Simulation summary

| Formula | Symmetry | Case | Functional | Remark | Result | experimental value |
|---|---|---|---|---|---|---|
| TeO₂ (tellurium dioxide) | Fdd2, No. 43 | (010) surface, 10.6 Å thick film | HSEsol+SOC | - | computed energy gap 4.38 eV | TeO2 (P41212): optical gap 3.69 eV (from a Tauc plot for an indirect gap, at room temperature, by diffuse reflectance, on a powder) |
| Pb5SSe4 | I4/m | (100) surface, 9.6 Å film | N12 | - | ionization potential 4.35 eV | - |
| TiAg2Cu3Al4 | Cm | (010) surface, 4.1 Å film | optPBE-vdW | doubtful: it includes the strain energy of another functional's geometry | E_surf 1.04 J m-2 | - |
| MgNi2Si2 | I4/mmm | Zn substituting for Si, 1 in 10 | r2SCAN | - | density of states within about 0.4 eV of the Fermi energy 0.451 states/eV per atom | - |